First-principles data

Q: What does MACE-MPA-0 (machine-learned potential) give for La2Co2Si (No. 166) (remark: without LO-TO splitting)?
A: The highest-frequency Γ mode without LO–TO splitting is 359 1/cm.

Task: estimate the PET-MAD-S 1.6 (machine-learned potential) result for CuTaF6 (No. 132) (remark: without LO-TO splitting).
Answer: highest-frequency Γ mode without LO–TO splitting 675 1/cm

Q: What does PET-OMat-S (machine-learned potential) give for HfRhCuZn (I-4m2) (remark: without LO-TO splitting)?
A: The highest-frequency Γ mode without LO–TO splitting is 187 1/cm.

Q: What does r2SCAN give for CsSrH3 (No. 221) (remark: without LO-TO splitting)?
A: The highest-frequency Γ mode without LO–TO splitting is 1046 1/cm.

Task: estimate the PET-OMat-S (machine-learned potential) result for Zr8Ir5RhFe2 (No. 8) (remark: without LO-TO splitting).
Answer: highest-frequency Γ mode without LO–TO splitting 219 1/cm

Q: What does SevenNet-0 (machine-learned potential) give for Y3Tl (No. 221) (ε_biax = -1.5% in the (111) plane) (remark: without LO-TO splitting)?
A: The highest-frequency Γ mode without LO–TO splitting is 131 1/cm.

Q: What does Stillinger-Weber (force field) give for Hg2Zn3SSe4 (No. 160) (remark: without LO-TO splitting)?
A: The highest-frequency Γ mode without LO–TO splitting is 408 1/cm.

Task: estimate the PBEsol result for HfZrSiP (No. 187) (remark: without LO-TO splitting).
Answer: highest-frequency Γ mode without LO–TO splitting 379 1/cm

Q: What does PBEsol give for Ta4Ge3P (No. 166) (remark: without LO-TO splitting)?
A: The highest-frequency Γ mode without LO–TO splitting is 410 1/cm.

Task: estimate the HSE06 result for TiNi2Zn (P4/mmm) (remark: without LO-TO splitting).
Answer: highest-frequency Γ mode without LO–TO splitting 295 1/cm

Task: estimate the PET-OMat-S (machine-learned potential) result for AgYTe2 (I-42d) (remark: without LO-TO splitting).
Answer: highest-frequency Γ mode without LO–TO splitting 174 1/cm

Q: What does PET-OMat-S (machine-learned potential) give for Pt7Ni5 (No. 25) (remark: without LO-TO splitting)?
A: The highest-frequency Γ mode without LO–TO splitting is 249 1/cm.

Q: What does LDA give for LaHfSbO6 (P312) (remark: without LO-TO splitting)?
A: The highest-frequency Γ mode without LO–TO splitting is 661 1/cm.

Task: estimate the SevenNet-l3i5 (machine-learned potential) result for Ti4AuTl3 (No. 123) (remark: doubtful: it relaxed to a cell whose proportions differ from the given one's by over 8%; without LO-TO splitting).
Answer: highest-frequency Γ mode without LO–TO splitting 182 1/cm

Task: estimate the PET-OMat-S (machine-learned potential) result for MoPt4Ni4 (No. 139) (remark: without LO-TO splitting).
Answer: highest-frequency Γ mode without LO–TO splitting 205 1/cm

Q: What does MACE-MPA-0 (machine-learned potential) give for HfAlGa2 (No. 123) (remark: without LO-TO splitting)?
A: The highest-frequency Γ mode without LO–TO splitting is 253 1/cm.

Task: estimate the LDA result for molybdenum phosphide (MoP) (No. 194) (ε_biax = -1% in the (0001) plane) (remark: without LO-TO splitting).
Answer: highest-frequency Γ mode without LO–TO splitting 476 1/cm
In the lab, unstrained MoP (P-6m2) shows a highest zone-centre phonon of 409 cm⁻¹ (single crystal, Raman at room temperature).

Q: What does N12 give for PdSnF6 (No. 166) (remark: without LO-TO splitting)?
A: The highest-frequency Γ mode without LO–TO splitting is 557 1/cm.

Q: What does SevenNet-l3i5 (machine-learned potential) give for Al7As4Sb3 (R3) (remark: without LO-TO splitting)?
A: The highest-frequency Γ mode without LO–TO splitting is 325 1/cm.

Task: estimate the PBEsol result for Rb4IrS4 (No. 12) (remark: not the ground state; without LO-TO splitting).
Answer: highest-frequency Γ mode without LO–TO splitting 377 1/cm

Q: What does MACE-MPA-0 (machine-learned potential) give for RbNaZnO2 (No. 15) (remark: without LO-TO splitting)?
A: The highest-frequency Γ mode without LO–TO splitting is 472 1/cm.

Q: What does SevenNet-0 (machine-learned potential) give for MgBeHg4Se6 (No. 156) (remark: without LO-TO splitting)?
A: The highest-frequency Γ mode without LO–TO splitting is 468 1/cm.

Q: What does PBEsol give for Ti5Mo4 (No. 164) (remark: without LO-TO splitting)?
A: The highest-frequency Γ mode without LO–TO splitting is 253 1/cm.

Q: What does r2SCAN+D3(BJ) give for ditellurium iodide (Te2I) (No. 12) (remark: without LO-TO splitting)?
A: The highest-frequency Γ mode without LO–TO splitting is 178 1/cm.